Calculated properties

Crystal  Space group  System  Method  Result  experiment
orthorhombic Al₂PAs  Pca2₁, No. 29  (100) surface, t_film = 6.8 Å  sX-LDA  calculated smallest valence-to-conduction band gap at the same k-point 2.403 eV  -
tetragonal BeCdO₂  I4̄2d, No. 122  (110) surface, t_film = 9.8 Å  PBEsol  calculated smallest valence-to-conduction band gap at the same k-point 1.835 eV  -
trigonal Pb₂CdSeTe₂  P3m1, No. 156  (112̄0) surface, t_film = 10.9 Å  HISS  calculated smallest valence-to-conduction band gap at the same k-point 1.700 eV  -
trigonal Na₂LiCoH₆  P3̄m1, No. 164  (112̄0) surface, t_film = 5.0 Å  HISS  calculated smallest valence-to-conduction band gap at the same k-point 4.912 eV  -
HfZrS3Se  C2/m  sheet, 1 layer  HSE06+D3  calculated smallest valence-to-conduction band gap at the same k-point 1.676 eV  -
monoclinic KLiZnTe₂  C2/m, No. 12  (110) surface, t_film = 8.3 Å  N12-SX  calculated smallest valence-to-conduction band gap at the same k-point 2.858 eV  -
monoclinic InSeO₃F  P2₁/m, No. 11  (100) surface, t_film = 8.4 Å  HSE06  calculated smallest valence-to-conduction band gap at the same k-point 4.250 eV  -
Ba2ThAg2Se5  C2/m  -  PBEsol  calculated smallest valence-to-conduction band gap at the same k-point 1.215 eV  -
La3PAs2  Immm  (100) surface, 8.6 Å film  HSE06  calculated smallest valence-to-conduction band gap at the same k-point 0.684 eV  -
trigonal CsKCd₂P₂  P3̄m1, No. 164  (112̄0) surface, t_film = 6.6 Å  HSE06  calculated smallest valence-to-conduction band gap at the same k-point 1.284 eV  -
tetragonal Ag₂HgGeSe₄  I4̄2m, No. 121  (100) surface, t_film = 5.9 Å  HISS+SOC  calculated smallest valence-to-conduction band gap at the same k-point 2.262 eV  -
monoclinic InBiS  C2/m, No. 12  -  r²SCAN+D3(BJ)  calculated smallest valence-to-conduction band gap at the same k-point 0.800 eV  -
TlSe-type InGaTe₂  -  (100) surface, t_film = 16.5 Å  HISS  calculated smallest valence-to-conduction band gap at the same k-point 0.604 eV  -
orthorhombic strontium selenate (SrSeO₄)  Cmcm, No. 63  -  HSEsol  calculated smallest valence-to-conduction band gap at the same k-point 6.324 eV  -
tetragonal Mg₂CdZn₂Se₅  I4̄m2, No. 119  (100) surface, t_film = 8.2 Å  HISS  calculated smallest valence-to-conduction band gap at the same k-point 3.207 eV  -
monoclinic W₂Mo₃Se₁₀  Cm, No. 8  nanosheet, 2L  HSE06+D3(BJ)  calculated smallest valence-to-conduction band gap at the same k-point 1.874 eV; direction-averaged hole mass mh (harmonic mean) 1.171 m₀  bulk Mo0.6W0.4Se2 (alloy, P63/mmc): smallest direct gap = 1.55 eV (single crystal, 300 K, A exciton transition energy, exciton binding not added, piezoreflectance)
monoclinic Cs₂Cd₂SPo₂  C2/m, No. 12  (010) surface, t_film = 4.7 Å  PBEsol  calculated smallest valence-to-conduction band gap at the same k-point 1.816 eV  -
rhombohedral Bi₂Se₂Te  R3m, No. 160  nanosheet, 1 monolayer  evGW0@PBEsol  calculated smallest valence-to-conduction band gap at the same k-point 1.862 eV  bulk Bi2Se2Te (alloy, R-3m): band gap = 0.25 eV (ARPES at 10-80 K)
rhombohedral MgPb₃S₂Se₂  R3̄m, No. 166  (101̄0) surface, t_film = 4.7 Å  HSE06  calculated smallest valence-to-conduction band gap at the same k-point 2.271 eV  -
monoclinic Sn₂SSe₃  P2/m, No. 10  -  rev-vdW-DF2  calculated smallest valence-to-conduction band gap at the same k-point 0.662 eV  -
rhombohedral LaTlSeTe  R3m, No. 160  (112̄0) surface, t_film = 11.2 Å  HSE06  calculated smallest valence-to-conduction band gap at the same k-point 2.039 eV  -
triclinic CuC₃NH₄I  P1̄, No. 2  nanosheet, 1 monolayer  HISS  calculated smallest valence-to-conduction band gap at the same k-point 2.693 eV  -
YSeF  P4/nmm  -  HSE06  calculated smallest valence-to-conduction band gap at the same k-point 1.806 eV; direction-averaged hole mass mh (harmonic mean) 0.427 m₀  -
SrZrPI  R3m  (11-20) surface, 4.0 Å film  rMS-RPBEl  calculated smallest valence-to-conduction band gap at the same k-point 0.278 eV  -